When the (111) surface of LiGa3 (Pm-3m) (7.0 Å film) is calculated with DFT-PBEsol, the calculated bandgap is 0.0 eV.
When WSe2 (P63/mmc) is measured, the band gap is 1.3 eV (2H, time-resolved ARPES). We ran DFT (LDA) on 2H-WSe2 (P63/mmc) and found that its calculated largest spacing between adjacent energy levels near the Fermi level is 0.813 eV and its calculated gap between the highest occupied and lowest unoccupied levels is 0.813 eV.
When HgLi3 (110) (Fm-3m) (6.9 Å film) is calculated with DFT-PBE, the mean nearest-neighbour distance is 2.760 Å, the vertical distance between the film's topmost and bottommost nuclei is 4.671 Å and the minimum distance between any two atoms is 2.713 Å.
We ran PET-OMat-S+D3(BJ) (machine-learned potential) on ordered In0.8Al0.2As0.4Sb0.6 (11-20) (R3m) (4.5 Å film) and found that its surface energy γ is 0.5 J m⁻².
When ordered In0.5Al0.5P0.5Sb0.5 (11-20) (P3m1) (6.4 Å film) is calculated with WC, the valence band maximum below the vacuum level is 5.0 eV.
When ordered Mg0.25Zn0.75O (Cm) is calculated with DFT-PBE, the minimum distance between any two atoms is 1.980 Å.
We ran DFT-HSE06 on BaSrMnSnO6 (P3m1) and found that its maximum spin magnetic moment on a single atom is 3.038 Bohr magnetons.
We ran DFT (LDA) on a sheet of SnPtS3Se (Pm) (1 layer) (remark: doubtful) and found that its valence band maximum below the vacuum level is 6.3 eV.